Simulation summary

tetragonal ordered Sc0.5In0.5N in P4/mmm, No. 123 by DFT-LDA (remark: without LO-TO splitting) → maximum zone-center phonon frequency (no LO-TO splitting) 523 cm-1
PVO4 in Cmmm by DFT (PBEsol) (remark: not the ground state) → E_form -2.1 eV/atom
cubic MnFeIn4O8 in F-43m, No. 216 by PW91 (remark: not the ground state; doubtful) → N(E) within ~0.4 eV of EF 0.226 states/eV per atom, electron spin polarization in an energy window around EF -90.23 %
TaHg2 in Cmmm by DFT (PBEsol) → N(E) within ~0.2 eV of EF 0.432 states/eV per atom
Ge3Si5C5Sn3 in P3m1 by rSCAN (remark: doubtful: it includes the strain energy of another functional's geometry) → E_form 0.4 eV/atom
hexagonal titanium nitride (TiN) in P6_3/mmc, No. 194, +1% strain applied along the [11-20] axis by CHGNet 0.3.0 (machine-learned potential) → E_strain 0.596 meV per atom, tension-positive uniaxial stress 1.886 GPa
cubic NbRuMo2 in Fm-3m, No. 225 by DFT (PBEsol) → calculated bandgap energy 0.0 eV
monoclinic Sn4SSeTe2 in P2/m, No. 10, in the unit cell of Pb4SSeTe2 by DFT (PBE) → mean nearest-neighbour distance 3.114 Å, mean Sn-site bond distance (CN = 6) 3.172 Å
rhombohedral chromium(III) oxide (Cr2O3) in R-3c, No. 167, +0.75% strain applied along the [11-20] axis by CHGNet 0.3.0 (machine-learned potential) → E_strain 0.283 meV per atom, tension-positive uniaxial stress 1.170 GPa
bcc iron in Im-3m, No. 229 by revTPSS → Fermi-level density of states 0.936 states/eV per atom, mean Fermi velocity ⟨vF⟩ 4.243 10⁵ m/s, electron spin polarization in an energy window around EF 50.09 %, Voigt–Reuss–Hill shear modulus 99.19 GPa, Hill Young's modulus EH 259.7 GPa, C11 328.1 GPa; vs expt.: shear modulus = 82 GPa (α bcc), Young's modulus = 210 GPa (α, 293 K), C11 = 241 GPa (α, 298 K)
trigonal Sn2Si4C3Ge3 in P3m1, No. 156 by r2SCAN+rVV10 → V/N 17 A^3/atom
B2 ruthenium monosilicide by DFT (PBEsol) → N(E) within ~0.2 eV of EF 0.128 states/eV per atom
AgCu2Al in F-43m, at 6 GPa by WC → V/N 13 A^3/atom
tetragonal KLaRu2O6 in I-42m, No. 121 by DFT-LDA (remark: doubtful: it includes the strain energy of another functional's geometry) → E_form -2.0 eV/atom
monoclinic InGaAlP3 in Cm, No. 8 by PET-OMAD-S+D3(BJ) (machine-learned potential) → Debye temperature ΘD from the average sound velocity 366.4 K
rhombohedral InGaPAs in R3m, No. 160 by DFT-LDA → unit-cell parameter a 4.035 Å, lattice parameter c 19.96 Å, density 5.140 g/cm³, mean nearest-neighbour distance 2.448 Å, shortest In nearest-neighbour distance 2.524 Å, longest center-to-vertex distance in the In coordination polyhedron 2.543 Å
tetragonal BaZnSbF in P4/nmm, No. 129 by DFT (PBE) → V/N 25 A^3/atom; vs expt.: volume = 24.08 Å³/atom (293 K, diffraction)
orthorhombic lead metastannate (PbSnO3) in Pca2_1, No. 29 by DFT (PBEsol) → electron band mass 0.58 m_0
L10 NiFe in P4/mmm, at 5 GPa by DFT (PBE) → V/N 11 A^3/atom; vs expt.: NiFe (P4/mmm) at ambient pressure: volume = 11.49 Å³/atom (diffraction)
magnesium iodide (MgI2), 2D sheet, +1.6% in-plane uniaxial strain perpendicular to the shortest lattice vector, other dimensions fixed by vdW-DF-cx → electron affinity 2.6 eV
cubic LiPdGa2 in Fm-3m, No. 225, pressurized to 5 GPa by DFT-LDA → min. optical phonon freq. at Γ (imag. as negative) 169.3 cm-1
CdZnSi2O6 in R3, +4.5% biaxial strain in the (0001) plane by r2SCAN meta-GGA → ε⊥ (normal to the (0001) plane) -2.835 %
cubic KCuIn in F-43m, No. 216 by SevenNet-0 (machine-learned potential) → C11 24.85 GPa, C12 -1.82 GPa, C44 -18.28 GPa
In2As2AlP5 in R3m by GFN1-xTB (tight binding) → min. optical phonon freq. at Γ (imag. as negative) 36.07 cm-1
rhombohedral ordered Ga0.5Al0.5P in R3m, No. 160 by GFN1-xTB (tight binding) → C44 33.83 GPa, Poisson's ratio from the Hill-averaged bulk and shear moduli 0.266, empirically predicted hardness HV 5.763 GPa, vL (polycrystal) 6.312 km s⁻¹, S-wave velocity of the polycrystalline material 3.563 km s⁻¹, Debye temperature ΘD from the average sound velocity 421.7 K
bismuth(III) selenide (Bi2Se3), 2D sheet by HSE06@PBE → electron affinity 4.9 eV
HfPtSe4 in P2/m by PBE+D3(BJ) → Voigt–Reuss–Hill shear modulus 22.84 GPa, Hill Young's modulus EH 57.42 GPa
monoclinic HfZrSi2O8 in Cm, No. 8 by r2SCAN meta-GGA → density 5.407 g/cm³, mean nearest-neighbour distance 1.774 Å, unit-cell parameter a 12.12 Å, lattice constant b 3.737 Å, lattice parameter c 6.444 Å, angle between the a and c axes of the conventional cell 107.2 degrees
Y2ScAlO6 in P-6m2 by DFT (PBEsol) → hole effective mass mh* harmonically averaged over directions 1.397 m_0, Voigt–Reuss–Hill shear modulus 76.71 GPa, Hill Young's modulus EH 200.2 GPa, C11 259.6 GPa, C12 131.9 GPa
Ti3AlN in Pm-3m, -0.75% biaxial strain in the (001) plane by WC → calculated bandgap energy 0.0 eV
orthorhombic Fe4Ni in Fmmm, No. 69 by PET-OMat-S (machine-learned potential) → min. optical phonon freq. at Γ (imag. as negative) 51.13 cm-1
2H-tin disulfide in P-3m1, No. 164, +1% strain applied along the [1-100] axis by HSE06 hybrid DFT → calculated bandgap energy 1.8 eV; vs expt.: unstrained SnS2 (P-3m1): band gap = 2.34 eV (indirect absorption edge at 5-300 K)